With HISS, we obtain for PbCdSn2Te4 (P2/m) a cell volume per atom of 31.4 Å3/atom. With DFT (PBEsol), we obtain for Ba2YAg5S6 (C2/m) (-0.5% biaxial strain in the (010) plane) a lowest zone-center optical phonon frequency (negative if imaginary) of 36.08 1/cm, a mean clamped-ion dielectric constant of 7.780 and a n_avg (long-wavelength limit, mean over directions) of 2.789. With HSE06 hybrid DFT, we obtain for ScAgTe2 (P3m1) a computed band gap E_g of 1.30 eV. With DFT (PBEsol), we obtain for Sn4AsIBr4 (Cm) a G_Hill of 9.03 GPa, a Hill-averaged Young's modulus of 23.08 GPa, a maximum zone-centre phonon frequency ω_max of the modelled cell of 158.0 1/cm, a ΔE_mix vs. C2/m Sn4AsI5 and C2/m Sn4AsBr5 of 0.909 meV per atom, a Poisson's ratio (Voigt–Reuss–Hill average) of 0.278 and a polycrystalline P-wave velocity of 2.421 km/s. Calculations on Ca2Mn4N2AsP (Amm2) with mBEEF (remark: not the ground state; doubtful: it includes the strain energy of another functional's geometry) yield a ΔE_mix vs. Cmcm CaMn2NP and Cmcm CaMn2NAs of -4.259 meV per atom. With AM05, we obtain for Co3RuPd4Si4 (I-42m) a computed band gap E_g of 0.00 eV. Calculations on ordered ZrSe0.25S0.75 (I4mm) with HSE06 hybrid DFT yield a heat of formation of -1.55 eV atom⁻¹. With r2SCAN meta-GGA, we obtain for LiFeO3 (R-3) a magnetic moment of 0.00 μB per atom. Calculations on LiCo2P2 (I4/mmm) with DFT (PBEsol) yield a cell volume per atom of 12.1 Å3/atom. Calculations on antimony selenoiodide (P63mc) with r2SCAN+D3(BJ) yield a lowest zone-center optical phonon frequency (negative if imaginary) of 18.12 1/cm. With DFT (PBEsol), we obtain for YSc2In3TeS5 (Cm) a heat of formation of -1.29 eV atom⁻¹. With r2SCAN meta-GGA, we obtain for InBiO4 (P2/c) a lowest zone-center optical phonon frequency (negative if imaginary) of 105.5 1/cm, an orientation-averaged phonon thermal conductivity at 300 K of 11.94 W/(m·K) and a mean κ_lat of the monoisotopic crystal at T = 300 K of 11.95 W/(m·K). Calculations on CdHgMg5S7 (R3m) with DFT (PBEsol) (remark: doubtful) yield a mean clamped-ion dielectric constant of 5.048 and a n_avg (long-wavelength limit, mean over directions) of 2.247. With DFT (PBEsol), we obtain for RaNiBr6 (R-3m) a cell volume per atom of 28.0 Å3/atom. Calculations on iodine monobromide (P21/c) with r2SCAN+D3(BJ) (remark: doubtful: it relaxed to a cell whose proportions differ from the given one's by over 8%) yield a computed minimum vertical band gap of 1.902 eV. Calculations on titanium dioxide(B) ([001], [010] shear strain component = +0.75%) with r2SCAN meta-GGA (remark: without LO-TO splitting) yield an ω_max(Γ) of 851 1/cm. When TiO2 (C2/m) is measured, the highest zone-centre phonon is 857 cm⁻¹ (nanostructure, Raman spectroscopy). Calculations on 2H-zinc selenide (+2% [1-100] uniaxial strain) with PBEsol on HSE06 bands with spin–orbit coupling yield a directionally averaged electron mobility at 300 K of 717.8 cm2/V·s, an electron mobility along the stress direction at 300 K of 710.2 cm2/V·s, an average electron mobility perpendicular to the stress at 300 K of 721.6 cm2/V·s, a one-third of the trace of the hole mobility tensor at 300 K of 67.68 cm2/V·s, a hole mobility along the stress direction at 300 K of 42.10 cm2/V·s and an average hole mobility perpendicular to the stress at 300 K of 80.47 cm2/V·s. In the lab, ZnSe (F-43m) shows an electron mobility of 530 cm²/(V s) (300 K, undoped). In the lab, unstrained ZnSe (F-43m) shows a hole mobility of 28 cm²/(V s) (298 K). With DFT (PBEsol), we obtain for V2Sn (I4/mmm) (-1% biaxial strain in the (100) plane) (remark: without LO-TO splitting) an ω_max(Γ) of 275 1/cm. With r2SCAN meta-GGA, we obtain for AgInAt4 (I-4) (+1.6% biaxial strain in the (001) plane) a cell volume per atom of 46.8 Å3/atom. Calculations on Si3C2 (Cm) ((001)-plane biaxial strain: -0.8%) with r2SCAN meta-GGA yield a distance from silicon to the furthest atom in its first coordination sphere of 2.348 angstrom and an out-of-plane strain normal to (001) of 0.587 %. Calculations on MgAgCu2 (I4/mmm) with EAM (force field) yield a B_0 of 106 GPa. With HSE06 hybrid DFT, we obtain for CuPd2Sn (Fm-3m) (remark: without LO-TO splitting) an ω_max(Γ) of 176 1/cm. Calculations on Ta5MoCN5 (P3m1) with SevenNet-0 (machine-learned potential) yield a lowest zone-center optical phonon frequency (negative if imaginary) of 46.01 1/cm. With HSE06 hybrid DFT, we obtain for ordered In0.5Al0.5P0.25Sb0.75 (P-4m2) a heat of formation of -0.26 eV atom⁻¹. With HISS, we obtain for WC-type zirconium monotelluride a density of states within about 0.2 eV of the Fermi energy of 0.092 states/eV per atom. Calculations on ordered Rb0.5K0.5SnSb (P4mm) with r2SCAN meta-GGA yield a crystal density of 4.297 g/cm3, a nearest-neighbor distance averaged over all atoms of 3.286 angstrom, a lattice parameter a of 5.544 angstrom, a c lattice constant of 7.615 angstrom and an avg. NN distance at the Sn site (4 neighbors) of 3.074 angstrom. Calculations on Hf2Cu (P4/mmm) with DFT (PBEsol) yield a crystal density of 12.93 g/cm3, a nearest-neighbor distance averaged over all atoms of 2.829 angstrom, a lattice parameter a of 3.133 angstrom, a c lattice constant of 11.01 angstrom and an avg. NN distance at the Cu site (8 neighbors) of 2.784 angstrom. With HSE12, we obtain for HfCuZn2 (F-43m) a C44 of 68.70 GPa, a Poisson's ratio (Voigt–Reuss–Hill average) of 0.324, a polycrystalline P-wave velocity of 4.216 km/s, a shear sound speed (polycrystalline) of 2.150 km/s and a Debye temperature Θ_D from the average sound velocity of 288.6 K. With MS-PBEl, we obtain for discandium carbide (P-3m1) ((0001) biaxial strain, ε_∥ = +1%, ε_⊥ = 0) a density of states within about 0.2 eV of the Fermi energy of 0.821 states/eV per atom, a ⟨v_F⟩ of 2.140 10⁵ m/s, an E_strain of 2.396 meV per atom and a half-trace of the in-plane stress tensor (compression negative) of 2.309 GPa. Calculations on CdPbTe2 (R3m) with DFT (PBEsol) yield a cell volume per atom of 39.3 Å3/atom. With DFT (PBEsol), we obtain for TiVO3 (R3c) (remark: not the ground state; doubtful) a heat of formation of -2.69 eV atom⁻¹. With DFT (PBEsol), we obtain for BaZnGa (P-6m2) a lowest zone-center optical phonon frequency (negative if imaginary) of 77.03 1/cm and an electronic mean free path ℓ at 300 K of 2.958 nm.